First-principles data

* FePt2NiSi2 (R-3m): DFT-LDA formation energy -0.3 eV per atom
* AuPd (R-3m, no. 166), +0.5% biaxial strain parallel to (0001): DFT (PBEsol) volume 16 Å³ per atom
* In2ZnCoLi4 (R3m, no. 160), -1.6% biaxial strain parallel to (10-10): DFT (PBEsol) volume 15 Å³ per atom
* AlInScN3 (C2/m, no. 12): DFT (PBEsol) (remark: doubtful) hole mass (harmonic mean over directions) 0.526 m_e
* chalcopyrite copper gallium selenide (I-42d, no. 122): DFT (PBE) (remark: without LO-TO splitting) highest zone-center phonon frequency 230 cm⁻¹ [experiment: highest zone-centre phonon 257 cm⁻¹ (polarised infrared reflectivity)]
* rock-salt rubidium bromide (Fm-3m, no. 225), at 3 GPa: GW (G0W0 from PBE) calculated smallest direct gap 7.020 eV [experiment: RbBr (Fm-3m) at ambient pressure: optical gap 6.6 eV (lowest absorption peak)]
* W3ZrN4 (C2/m, no. 12): DFT (PBEsol) density of states within about 0.2 eV of the Fermi level 0.487 states/eV per atom
* AuMn3La2Si4 (P-4m2, no. 115): DFT-LDA (remark: doubtful) density of states within about 0.2 eV of the Fermi level 0.918 states/eV per atom
* V2WNbS8 (P-6m2, no. 187), spin-paired calculation: DFT-LDA (remark: doubtful) density of states within about 0.4 eV of the Fermi level 0.556 states/eV per atom
* GeIn2S2Te2 (I-4m2, no. 119), fixed GeSc2S2Te2 cell: DFT (PBEsol) mean distance to the nearest neighbour 2.675 Å, mean distance from the In site to its 6 nearest neighbours 2.811 Å
* Rb4PtPdF12 (R-3m), -2.4% biaxial strain in the (0001) plane: rev-vdW-DF2 volume 17 Å³ per atom
* Mo2N (R-3m): DFT (PBE) volume 12 Å³ per atom [experiment: Mo2N (I41/amd): volume 11.76 Å³/atom (diffraction)]
* Ga2AlBN4 (Pm), -3% biaxial strain in the (001) plane, other dimensions held: DFT (PBEsol) mean distance to the nearest neighbour 1.719 Å, shortest distance from N to its first shell of neighbours 1.556 Å, longest distance from N to its first shell of neighbours 1.900 Å
* TaNb3N4 (P3m1): DFT (PBEsol) density of states within about 0.2 eV of the Fermi level 0.272 states/eV per atom
* SnCdO2 (P21/m, no. 11): r2SCAN meta-GGA (remark: doubtful: it includes the strain energy of another functional's geometry) formation energy -1.3 eV per atom
* AlYP2 (P3m1, no. 156), fixed InAlP2 cell: HSE03 calculated smallest direct gap 2.109 eV
* Cd5S2Se2Te (I-4m2, no. 119), +0.75% biaxial strain parallel to (100): DFT-LDA calculated smallest direct gap 0.190 eV
* ScGaN2 (Imma): revPBE calculated band gap 0.2 eV
* Cu6Au (R-3m, no. 166), -1.5% strain along the [0001] axis, no transverse cell relaxation: DFT-LDA calculated band gap 0.0 eV
* InGa2YN4 (Pmm2, no. 25): PET-OMat-S+D3(BJ) (machine-learned potential) lowest optical phonon at the zone centre (negative if imaginary) -232.2 cm⁻¹
* TiHfY2O7 (Cm, no. 8): r2SCAN meta-GGA formation energy -3.7 eV per atom
* Al5N2PAs2 (R3m, no. 160): PET-OMAD-S (machine-learned potential) elastic constant C44 33.99 GPa, Poisson's ratio (Hill average) 0.340, Vickers hardness (empirical estimate) 5.048 GPa, longitudinal speed of sound in a polycrystal 6.382 km/s, transverse speed of sound in a polycrystal 3.144 km/s, elastic Debye temperature 409.7 K
* Ga3ScO6 (Cm, no. 8), +2% biaxial strain parallel to (001): DFT (PBEsol) mean electron effective mass 0.28 electron masses
* Pb2CGe (P3m1): MACE-MPA-0 (machine-learned potential) elastic constant C44 18.30 GPa
* V2NbTaO10 (Pm, no. 6), -0.5% biaxial strain parallel to (100): DFT (PBE) volume 16 Å³ per atom
* AsSbSeTe2 (R3m): PET-OMAD-S+D3(BJ) (machine-learned potential) volume 26 Å³ per atom
* ZnCdO2 (P3m1, no. 156), +1.5% biaxial strain parallel to (0001): DFT-LDA (remark: without LO-TO splitting) highest zone-center phonon frequency 564 cm⁻¹
* TaTi3Hf2N6 (Cm, no. 8): SevenNet-0 (machine-learned potential) volume 11 Å³ per atom
* MoW3O12 (P4mm, no. 99), at 4 GPa: DFT-LDA volume 13 Å³ per atom
* L10 FeNi, +2% biaxial strain parallel to (110): DFT (PBEsol) calculated band gap 0.0 eV
* In3AlN2As2 (Pm, no. 6): PBE+D2 density of states within about 0.2 eV of the Fermi level 0.120 states/eV per atom
* argutite (germanium oxide): DFT (PBEsol) density 6.144 g/cm³, mean distance to the nearest neighbour 1.885 Å, lattice constant a 4.426 Å, lattice constant c 2.887 Å, shortest distance from Ge to another atom 1.885 Å [experiment: density 6.3 g/cm³ (tetragonal), a = 4.396 Å (298 K, X-ray powder diffraction)]